1. SrNi2Ag3 (P6/mmm), +0.5% biaxial strain in the (0001) plane: DFT-LDA (remark: doubtful) density of states N(E) averaged over approximately EF ± 0.2 eV 0.561 states/eV per atom
2. Li₂PbSn (P4/mmm, no. 123), +1.5% uniaxial strain along [110]: rVV10 (remark: doubtful: the k-mesh, or the interpolation on it, may be too coarse) density of states N(E) averaged over approximately EF ± 0.2 eV 0.401 states/eV per atom, mean Fermi velocity ⟨vF⟩ 9.904 10⁵ m/s
3. MnFe₂Co (P6̄m2, no. 187): DFT (r2SCAN) density of states N(E) averaged over approximately EF ± 0.2 eV 1.063 states/eV per atom, mean Fermi velocity ⟨vF⟩ 2.632 10⁵ m/s, spin polarisation near the Fermi level -73.55 %, largest atomic spin magnetic moment 3.511 μ_B
4. FeB (I41/amd), on the lattice of MoB: DFT (PBE) density of states N(E) averaged over approximately EF ± 0.2 eV 0.608 states/eV per atom, spin polarisation near the Fermi level -39.67 %, largest atomic spin magnetic moment 2.338 μ_B; vs expt.: unstrained FeB (Pnma): ordered moment = 1.1 μB (for Fe, 4 K, magnetisation)